Calculated properties

## TaSn2 (Fddd, No. 70)
r2SCAN results
ρ_calc: 10.36 g cm⁻³
⟨d_NN⟩: 2.882 Å
lattice parameter a: 5.680 Å
length of lattice vector b: 9.809 Å
cell parameter along the c axis: 19.26 Å
mean distance between the tantalum site and the 10 closest atoms: 2.916 Å
expt.: a = 5.628, b = 9.801, c = 19.177 Å (diffraction, on the paper's own axes)

## LiHg2TlO4 (I-42m, No. 121)
PBEsol results
ρ_calc: 9.023 g cm⁻³
⟨d_NN⟩: 2.080 Å
lattice parameter a: 4.873 Å
cell parameter along the c axis: 10.49 Å
mean distance between the oxygen site and the 4 closest atoms: 2.170 Å

## Pb2BeCd3Se6 (P3m1, No. 156)
HSE06 results
ρ_calc: 5.711 g cm⁻³
⟨d_NN⟩: 2.593 Å
lattice parameter a: 4.236 Å
cell parameter along the c axis: 23.09 Å
mean distance between the lead site and the 4 closest atoms: 2.948 Å

## TiSnSSe3 (Cm)
r²SCAN+rVV10 results
ρ_calc: 5.071 g cm⁻³
⟨d_NN⟩: 2.537 Å
lattice parameter a: 13.71 Å
length of lattice vector b: 3.634 Å
cell parameter along the c axis: 6.465 Å
conventional unit cell angle β: 117.7 deg

## RaIrPdSe6 (P-6m2, No. 187)
r2SCAN results
remark: doubtful: the cell's symmetry or starting geometry may have kept it from a lower structure
ρ_calc: 6.615 g cm⁻³
lattice parameter a: 6.624 Å
cell parameter along the c axis: 6.597 Å

## AlSbSe4 (P2/m, No. 10)
rev-vdW-DF2 results
ρ_calc: 5.333 g cm⁻³
⟨d_NN⟩: 2.608 Å
lattice parameter a: 6.345 Å
length of lattice vector b: 3.750 Å
cell parameter along the c axis: 6.517 Å
conventional unit cell angle β: 111.1 deg

## MgSc2HfO6 (R-3)
r2SCAN results
ρ_calc: 5.369 g cm⁻³
⟨d_NN⟩: 2.066 Å
lattice parameter a: 5.395 Å
cell parameter along the c axis: 14.31 Å
mean distance between the scandium site and the 3 closest atoms: 2.058 Å

## FePTe4 (C2/m, No. 12)
r²SCAN+rVV10 results
ρ_calc: 6.653 g cm⁻³
⟨d_NN⟩: 2.554 Å
lattice parameter a: 12.23 Å
length of lattice vector b: 3.705 Å
cell parameter along the c axis: 6.694 Å
conventional unit cell angle β: 100.5 deg